DFT results

Q: What does rev-vdW-DF2 give for PbZnO2 (space group P4mm) (-1.2% uniaxial strain along [110])?
A: The mean transverse strain is 0.612 %.

Q: What does DFT-PBE give for orthorhombic O8 Ti1 V1 W2 (space group Pmmm) (-1.5% biaxial strain in the (001) plane) (remark: doubtful)?
A: The lattice constant a is 2.783 Å, the lattice constant b is 6.595 Å, the lattice constant c is 6.934 Å, the density is 7.758 g/cm³, the mean distance to the nearest neighbour is 1.958 Å and the shortest distance from Ti to its first shell of neighbours is 1.945 Å.

Task: estimate the DFT-PBEsol result for hexagonal Ga1 Si1 Ti2 (space group P6_3/mmc).
Answer: density 4.810 g/cm³, mean distance to the nearest neighbour 2.524 Å, lattice constant a 3.356 Å, lattice constant c 13.70 Å and mean distance from the Si site to its 6 nearest neighbours 2.458 Å

Task: estimate the PBE+D3 result for tetragonal ordered Mg0.5Hg0.5I2 (space group P-4m2) (remark: without LO-TO splitting).
Answer: top optical phonon 319 cm-1

Task: estimate the MACE-MPA-0 (machine-learned potential) result for tetragonal Ge3 Si2 Sn1 (space group I-4m2).
Answer: energy of formation 0.07 eV/atom

Q: What does MACE-MPA-0 (machine-learned potential) give for trigonal As2 Ga1 In2 Sb1 (space group P-3m1) (-0.8% biaxial strain in the (0001) plane) (remark: without LO-TO splitting)?
A: The top optical phonon is 127 cm-1.

Q: What does HSE06@PBE give for hexagonal ordered ZnS0.5Se0.5 (space group P6_3mc) (+3% biaxial strain in the (0001) plane, other dimensions held)?
A: The theoretical band gap is 2.18 eV.

Q: What does DFT-r2SCAN give for monoclinic Mg2 N4 Si1 Sn1 (space group C2) (+1.2% biaxial strain in the (001) plane)?
A: The longest distance from Mg to its first shell of neighbours is 2.139 Å and the strain normal to the (001) plane is -0.981 %.

Task: estimate the PBE+D3 result for rhombohedral Al1 Zn1 (space group R-3m) (+3% biaxial strain in the (0001) plane).
Answer: volume 15.7 Å³/atom

Q: What does PET-MAD-S 1.6 (machine-learned potential) give for orthorhombic C3 Sn5 (space group Pmm2) (remark: without LO-TO splitting)?
A: The top optical phonon is 592 cm-1.

Q: What does GW (G0W0@PBE) give for CdZnSSe (space group Pmm2) (at 1 GPa)?
A: The theoretical smallest direct gap is 1.867 eV.
Measurements on Cd0.5Zn0.5S0.5Se0.5 (wurtzite, P63mc) find a band gap of 2.45 eV (film, 300 K, optical transmission).

Task: estimate the DFT-PBE result for monoclinic Nb2 O8 Ta1 V1 (space group P2/m) (+2% uniaxial strain along [100], other dimensions held).
Answer: uniaxial stress, positive in tension 3.963 GPa

Task: estimate the rev-vdW-DF2 result for a sheet of S2 W1.
Answer: ionization energy 5.89 eV

Task: estimate the DFT-PBE result for trigonal ordered Ge0.25Si0.75O2 (space group P3m1).
Answer: energy of formation -2.46 eV/atom

Task: estimate the DFT-r2SCAN result for a sheet of Hf1 S1 Te3 W1 (remark: doubtful).
Answer: work function 5.26 eV

Q: What does PET-OMat-S+D3(BJ) (machine-learned potential) give for monoclinic S3 Se5 Sn3 Zr1 (space group Pm)?
A: The bulk modulus is 35 GPa.

Task: estimate the PBE+D3(BJ) result for monoclinic ordered HfSe1.75Te0.25 (space group Pm).
Answer: theoretical band gap 0.00 eV

Q: What does PBE+U give for monoclinic Ga1 Ni2 O6 Os1 (space group P2_1/c)?
A: The largest spin moment on one atom is 1.950 μB.

Task: estimate the SevenNet-l3i5 (machine-learned potential) result for monoclinic Hg1 Se6 Zn5 (space group Pm) (+2% biaxial strain in the (001) plane).
Answer: volume 25.4 Å³/atom

Q: What does PET-MAD-S 1.6 (machine-learned potential) give for cubic Ti2C (-1.6% biaxial strain in the (110) plane)?
A: The volume is 13.0 Å³/atom.

Q: What does DFT-PBEsol give for a sheet of Bi2 Se1 Te2?
A: The mean electron mass is 0.09 m_e.

Q: What does PET-MAD-S 1.6 (machine-learned potential) give for HfZrSi2O8 (space group I-4m2) (-1.2% uniaxial strain along [100])?
A: The energy relative to the unstrained cell is 1.874 meV/atom and the uniaxial stress, positive in tension is -4.688 GPa.

Q: What does DFT-PBEsol give for cubic SrTiO3 (space group Pm-3m) (+2% biaxial strain in the (001) plane) (remark: without LO-TO splitting)?
A: The top optical phonon is 534 cm-1.
As measured, unstrained SrTiO3 (cubic perovskite, Pm-3m) has a highest zone-centre phonon of 546.1 cm⁻¹ (single crystal, 300 K, FTIR reflectivity).

Task: estimate the GW (G0W0@PBE) result for trigonal Cu2 Ga1 O4 Sc1 (space group P-3m1).
Answer: theoretical band gap 2.23 eV

Q: What does DFT-PBEsol give for hexagonal Ag1 Au2 Sn1 (space group P-6m2)?
A: The density of states within about 0.2 eV of the Fermi level is 0.509 states/eV per atom, the mean Fermi velocity is 7.573 10⁵ m/s, the elastic constant C11 is 88.25 GPa, the elastic constant C12 is 102.3 GPa, the elastic constant C13 is 89.06 GPa and the elastic constant C33 is 146.9 GPa.

Q: What does PBE+D3(BJ) give for monoclinic Nb1 Se4 Sn1 (space group P2/m) (on the lattice of NbSnS4)?
A: The mean distance to the nearest neighbour is 2.583 Å and the mean distance from the Se site to its 3 nearest neighbours is 2.630 Å.

Q: What does PET-MAD-S 1.6 (machine-learned potential) give for CuGaSSe (space group Cc) (+2.4% biaxial strain in the (100) plane)?
A: The energy relative to the unstrained cell is 9.758 meV/atom and the mean in-plane stress, positive in tension is 3.186 GPa.

Task: estimate the DFT (LDA) result for hexagonal Mg1 O1 (space group P6_3/mmc).
Answer: volume 16.5 Å³/atom
Measurements on Mg1 O1 (Fm-3m) find a volume of 9.35 Å³/atom (300 K, diffraction).

Q: What does DFT-PBE give for tetragonal Al1 N3 Sc2 (space group I-4m2)?
A: The mean electron mass is 0.67 m_e.

Task: estimate the DFT-r2SCAN result for CsCl-type CsBr (space group Pm-3m).
Answer: melting point 735.9 K
When it is measured, the melting point is 636 °C, or 909 K (approximate).

Q: What does RPBE give for orthorhombic Hf1 Mn1 Zn1 (space group Ama2) (remark: doubtful)?
A: The volume is 16.5 Å³/atom.

Task: estimate the DFT-PBE result for rhombohedral Ag1 Co2 Cu2 (space group R-3m) (+2.4% biaxial strain in the (0001) plane).
Answer: volume 13.2 Å³/atom